Mn2FeNi [Pmm2] / SG4 / N(E) within ~0.2 eV of EF: 1.177 states/eV per atom / mean carrier speed at the Fermi energy: 2.166 10⁵ m/s / VRH shear modulus G: 149.1 GPa / Hill Young's modulus EH: 382.8 GPa / Poisson's ratio (Hill): 0.284 / longitudinal acoustic velocity (polycrystalline average): 7.348 km s⁻¹
ordered In₀.₆Ga₀.₂Al₀.₂As [R3m], cell parameters taken from In₃GaAlP₅ / HSE06 / calculated minimum vertical band gap: 1.042 eV
K₆Hg₃O [C2/m], at 3 GPa / HSE06 (remark: doubtful: it relaxed to a cell whose proportions differ from the given one's by over 8%) / volume per atom: 30.8 A^3/atom
B₅N₂P₂As [I-4m2] / HSE06 / calculated minimum vertical band gap: 1.038 eV
Ti₂ZrVGe₂ [P-4m2] / r2SCAN+rVV10 / N(E) within ~0.2 eV of EF: 0.854 states/eV per atom
dilead trioxide [P2₁/c], at 12 GPa / r²SCAN / static k value: 27.9; vs measured: Pb2O3 (P21/c) at ambient pressure: static permittivity = 15 (powder, 300 K, dielectric measurement)
LiSrP [P6₃/mmc] / TPSS / E_f: -1.09 eV per atom
ordered Sn₀.₅Ge₀.₄Si₀.₁ [Imm2], applied [001]–[100] shear of +0.75% / PET-MAD-S 1.6 (machine-learned potential) / min. optical phonon freq. at Γ (imag. as negative): 37.92 cm^-1
NiCdGa [Amm2] / PBEsol (remark: without LO-TO splitting) / maximum zone-center phonon frequency (no LO-TO splitting): 282 cm^-1
NaMoGa₂F₆ [Fm-3m] / r2SCAN+rVV10 / largest local magnetic moment (spin contribution): 1.934 μ_B
VRuPt₂ [P4/mmm] / r²SCAN (remark: doubtful) / volume per atom: 14.2 A^3/atom
Tb₂B [R-3m] / SevenNet-l3i5 (machine-learned potential) (remark: doubtful: it relaxed to a cell whose proportions differ from the given one's by over 8%) / elastic constant C44: 12.63 GPa / Poisson's ratio (Hill): 0.354 / longitudinal acoustic velocity (polycrystalline average): 2.539 km s⁻¹ / shear sound speed (polycrystalline): 1.207 km s⁻¹ / Debye temperature from elastic wave velocities: 138.2 K
ordered Cs₁.₅Rb₀.₅AuP [Pm], biaxial ε∥ = +3%, (001) plane / optB88-vdW / volume per atom: 34.1 A^3/atom
TiMoPd [P4/nmm], cell parameters taken from VMoPd / r²SCAN / mean nearest-neighbour distance: 2.593 Å / ⟨dNN⟩ (Ti site, 14-fold coordination): 2.841 Å
Ag₃ScIn₂Te₆ [C2] / r²SCAN / ⟨dNN⟩ (Sc site, 4-fold coordination): 2.810 Å
Pb2Te5 [C2/m] / WC / calculated minimum vertical band gap: 0.682 eV
SrTeF₆ [Fm-3m], cell parameters taken from CaTeF₆ / r²SCAN / calculated VBM–CBM gap: 4.78 eV
dimagnesium tricarbide [C2/m], under uniaxial strain of +3.6% in the [001] direction, other dimensions fixed / HSE06 / calculated VBM–CBM gap: 2.05 eV
CaYNi2As2 [P-3m1] / PBEsol / N(E) within ~0.2 eV of EF: 0.471 states/eV per atom / VRH shear modulus G: 48.35 GPa / Hill Young's modulus EH: 124.3 GPa / elastic constant C11: 201.6 GPa / elastic constant C12: 102.1 GPa / elastic constant C13: 50.59 GPa
Lu₂IrNi₃ [R-3m] / r2SCAN+rVV10 / N(E) within ~0.2 eV of EF: 0.875 states/eV per atom
MgScIrRh [F-43m] / mBEEF / N(E) within ~0.2 eV of EF: 0.395 states/eV per atom / mean carrier speed at the Fermi energy: 8.121 10⁵ m/s
Li2BiSbTe4 [P2/m] / r²SCAN / ⟨dNN⟩ (Te site, 6-fold coordination): 3.084 Å
BeCN₂ [I-4m2], at 5 GPa / evGW0@PBEsol / calculated minimum vertical band gap: 6.455 eV
Ti₃Cu [Immm] / EAM (force field) (remark: without LO-TO splitting) / maximum zone-center phonon frequency (no LO-TO splitting): 318 cm^-1